Simulation summary

* monoclinic Ti2WHfSi4 (Pm, no. 6), (010) biaxial strain, ε = +2%: r²SCAN average volume per atom 15 Å^3/atom
* rhombohedral ordered In0.8Al0.2P (R3m, no. 160), (10-10) biaxial strain, ε = -2.4%: GGA-PBE average volume per atom 24 Å^3/atom
* rhombohedral SnMgCS (R3m, no. 160): PET-MAD-S 1.6 (machine-learned potential) average volume per atom 21 Å^3/atom
* γ-AlH3, (010) biaxial strain, ε = -4.5%: GGA-PBEsol average volume per atom 9 Å^3/atom; vs experiment: unstrained AlH3 (Pnnm): volume = 9.52 Å³/atom (293 K, diffraction)
* cubic NiAl3 (Pm-3m, no. 221): GGA-PBE average volume per atom 14 Å^3/atom
* orthorhombic SnCd3Se2Te2 (Pmmm, no. 47): r²SCAN average volume per atom 27 Å^3/atom
* orthorhombic SnZnMg3Pt3 (Pmm2, no. 25): PET-OMat-S (machine-learned potential) average volume per atom 17 Å^3/atom
* tetragonal BeLiP (P4/nmm, no. 129), (001) biaxial strain, ε = +1%: r²SCAN average volume per atom 13 Å^3/atom; vs experiment: unstrained BeLiP (P4/nmm): volume = 13.15 Å³/atom (diffraction)
* PtNiCu2 (Cm): SevenNet-0 (machine-learned potential) average volume per atom 13 Å^3/atom
* trigonal TiO2 (P3_121, no. 152): GGA-PBE average volume per atom 20 Å^3/atom; vs experiment: TiO2 (P42/mnm): volume = 10.39 Å³/atom (300 K, diffraction)
* defect chalcopyrite Ga2ZnS4, (001) biaxial strain, ε = -1%: GGA-PBE average volume per atom 22 Å^3/atom
* V3WO8 (P2/m): GGA-PBEsol average volume per atom 10 Å^3/atom
* trigonal ordered Mg0.5Zn0.5O (P3m1, no. 156), ordering with P3m1 symmetry, 17% of pairs unlike: MACE-MPA-0 (machine-learned potential) average volume per atom 12 Å^3/atom
* hexagonal Ni12ScLuP7 (P-6, no. 174): GGA-PBE average volume per atom 12 Å^3/atom
* orthorhombic Cu2LiF5 (Cmcm, no. 63), +1.2% [001] uniaxial strain: GGA-PBEsol average volume per atom 12 Å^3/atom
* hexagonal HfSeTe (P-6m2, no. 187): rev-vdW-DF2 average volume per atom 27 Å^3/atom
* orthorhombic FeMnTa (Amm2, no. 38), -2% [100] uniaxial strain: GGA-PBEsol average volume per atom 12 Å^3/atom
* hexagonal Ga2Pt3La (P6/mmm, no. 191), (0001) biaxial strain, ε = +2%: r2SCAN+rVV10 average volume per atom 19 Å^3/atom
* orthorhombic ordered Ga0.75Al0.25P (Pmm2, no. 25), -1% [001] uniaxial strain: GGA-PBE average volume per atom 21 Å^3/atom
* SnTiO2 (R-3m): GGA-PBEsol average volume per atom 17 Å^3/atom
* tetragonal Al2YLaO6 (P4/mmm, no. 123), -0.8% [001] uniaxial strain: SevenNet-l3i5 (machine-learned potential) average volume per atom 11 Å^3/atom
* rhombohedral ZrFeO3 (R3c, no. 161): SevenNet-0 (machine-learned potential) average volume per atom 12 Å^3/atom
* CaCeCoO4 (Aem2): MACE-MPA-0 (machine-learned potential) average volume per atom 13 Å^3/atom
* AgPb3 (I4/mmm), +0.75% biaxial strain in the (100) plane: GGA-PBEsol average volume per atom 27 Å^3/atom
* tetragonal Al2CoRu (P4/mmm, no. 123): GGA-PBEsol average volume per atom 12 Å^3/atom
* tetragonal AlV2 (P4_2/mnm, no. 136): r²SCAN average volume per atom 14 Å^3/atom
* hexagonal CdTe: WC average volume per atom 34 Å^3/atom; vs experiment: CdTe (F-43m): volume = 34.01 Å³/atom (diffraction)
* cubic BN (F-43m, no. 216): r²SCAN average volume per atom 6 Å^3/atom; vs experiment: volume = 5.91 Å³/atom (diffraction)
* orthorhombic RhRu11 (Amm2, no. 38), (010) biaxial strain, ε = +1.2%: GFN1-xTB (tight binding) average volume per atom 14 Å^3/atom
* cubic LaSc3B (Pm-3m, no. 221): MACE-MPA-0 (machine-learned potential) average volume per atom 23 Å^3/atom
* orthorhombic ordered PbGe0.5Si0.5O4 (Cmm2, no. 35), (010) biaxial strain, ε = +0.5%: GGA-PBEsol average volume per atom 11 Å^3/atom
* monoclinic Ga2GeSiO7 (Cm, no. 8): GGA-PBEsol average volume per atom 11 Å^3/atom